ordered CdSe₀.₄Te₀.₆ (space group Cm) by DFT (PBE) → a 7.882 Å, b-axis lattice constant 4.551 Å, cell parameter along the c axis 18.73 Å
ZrNbCN (space group R3m) by DFT (PBEsol) → density of states within about 0.4 eV of the Fermi energy 0.321 states/eV per atom
MnFePdNiPt₄ (space group Amm2) by MACE-MPA-0 (machine-learned potential) → average volume per atom 14.5 Å³/atom
Ti₄Cr₂CN (space group P-3m1), neutral C monovacancy (V_C), 32 atoms per supercell by DFT (PBE) → density of states within about 0.4 eV of the Fermi energy 0.856 states/eV per atom, spin polarization near the Fermi level 1.68 %, total spin magnetic moment of the cell 15.65 μ_B, maximum spin magnetic moment on a single atom 2.213 μ_B
CdSnO₃ (space group C2/m), (100) facet, 17.4 Å thin film by HSE06@PBE → IP 8.14 eV
Ga₂NAs (space group Pmn2₁) by DFT (PBE) → density of states within about 0.4 eV of the Fermi energy 0.089 states/eV per atom
SrLaI₄ (space group C2/c) by DFT (PBE) (remark: doubtful) → density of states within about 0.4 eV of the Fermi energy 0.321 states/eV per atom
YLuV₂O₈ (space group I-4) by DFT (PBE) → bulk modulus K 144 GPa
ordered Sn₀.₅Ge₀.₅O₂ (space group Pmn2₁), (100) facet, 6.1 Å thin film by rigid-ion Morse (force field) → γ_surf 2.00 J/m2
MgSiN₂ (space group R-3m), (11-20) facet, 5.7 Å thin film by DFT (PBEsol) → calculated minimum vertical band gap 2.194 eV; vs expt.: MgSiN2 (Pna21): smallest direct gap 6.35 eV (film, optical transmittance)
ScMnNi2P2 (space group Pmc21) by PET-OMat-S (machine-learned potential) → bulk modulus K 124 GPa
layered perovskite Cs₃Sb₂Br₉, Ge replacing Sb (Ge_Sb), 1/4 substitution by PBE+D3(BJ) (remark: doubtful: the moment doesn't fit the electron count, so bands are partly filled on this k-mesh) → total spin magnetic moment of the cell 0.557 μ_B, maximum spin magnetic moment on a single atom 0.085 μ_B
O3-type NaCrS₂ (space group R-3m) by DFT (PBEsol) → maximum spin magnetic moment on a single atom 2.889 μ_B; vs expt.: ordered moment 3 μB (O3-type layered, rhombohedral, for Cr, quoted experimental value)
BAl₂P₂As (space group Imm2), (100) facet, 5.5 Å thin film by r2SCAN meta-GGA → CBM depth below vacuum 5.14 eV
MoSeTe (space group P6₃mc), freestanding sheet, 2-layer by DFT-LDA (remark: doubtful) → IP 5.65 eV
SnSSe (space group P2/m), Te substituting for Se, 1 in 8 by r²SCAN+rVV10 → calculated widest band gap in the vicinity of the Fermi level 0.839 eV, calculated energy gap between occupied and unoccupied states 0.839 eV; vs expt.: SnSSe (alloy, P-3m1): band gap 1.59 eV (nanostructure, diffuse reflectance)
L10 NiFe (space group P4/mmm), (110) facet, 5.2 Å thin film by DFT (PBEsol) → density of states within about 0.2 eV of the Fermi energy 0.966 states/eV per atom, spin polarization near the Fermi level -66.23 %, maximum spin magnetic moment on a single atom 2.902 μ_B
zinc-blende SiC, N replacing C (N_C), 1/27 substitution by DFT (PBE) (remark: doubtful) → total spin magnetic moment of the cell 0.002 μ_B, maximum spin magnetic moment on a single atom 0.000 μ_B
CdI2-type SnSe₂, freestanding sheet, 5-layer by PBE+D3(BJ) → mh* (harmonic average over directions) 1.111 mₑ
lacunar spinel GaNb₄Se₈, neutral Ga self-interstitial (Gaᵢ), 26 atoms per supercell by GFN1-xTB (tight binding) → density of states within about 0.4 eV of the Fermi energy 0.864 states/eV per atom
ordered Ge₀.₈Si₀.₂ (space group C2/m), (100) facet, 5.8-Å-thick slab passivated with hydrogen by WC → CBM depth below vacuum 3.28 eV
ZnTe (space group F-43m), (110) facet, 15.0 Å thin film by GLLB-SC → calculated minimum vertical band gap 2.654 eV; vs expt.: bulk ZnTe (F-43m): band gap 2.26 eV (298 K)
ordered Cd₀.₅Zn₀.₅Te (space group R3m), Sb replacing Cd (Sb_Cd), 1/7 substitution by DFT (PBE) → a 4.511 Å, cell parameter along the c axis 22.76 Å, mean dopant-site bond length (CN = 4) 3.004 Å, relative change in volume per atom 1.954 %
Re₃N (space group P-6m2), (11-20) facet, 8.4 Å thin film by rev-vdW-DF2 → workfunction 5.08 eV
ordered Cd₀.₅Hg₀.₅S (space group P3m1), (11-20) facet, 8.3 Å thin film by DFT (PBEsol) → CBM depth below vacuum 4.55 eV
IrAsI (space group P3m1), freestanding sheet, 1L nanosheet by DFT (PBE) (remark: doubtful: it includes the strain energy of another functional's geometry) → heat of formation 0.02 eV per atom
FeW₃ (space group Fm-3m) by SCAN → density of states within about 0.4 eV of the Fermi energy 0.594 states/eV per atom, spin polarization near the Fermi level 21.57 %, maximum spin magnetic moment on a single atom 2.333 μ_B
tetragonal WO₃ (space group P4/ncc), (100) facet, 10.7 Å thin film by DFT (PBE) → γ_surf 0.77 J/m2
V2CO (space group R-3m), (11-20) surface, 4.4 Å film by PET-OMat-S (machine-learned potential) → γ_surf 2.08 J/m2
Pd₃PtHg₂Te₆ (space group C2/m) by PW91 → average volume per atom 25.6 Å³/atom
MgSn₂O₄ (space group Imma), neutral O monovacancy (V_O) (3-fold site), 28 atoms per supercell by DFT-LDA → average outward displacement of the defect's nearest neighbors 0.001 Å, maximum change in position of a host atom 0.416 Å
W₂VMoSi₈ (space group P-1) by PET-OMAD-S (machine-learned potential) → heat of formation -0.51 eV per atom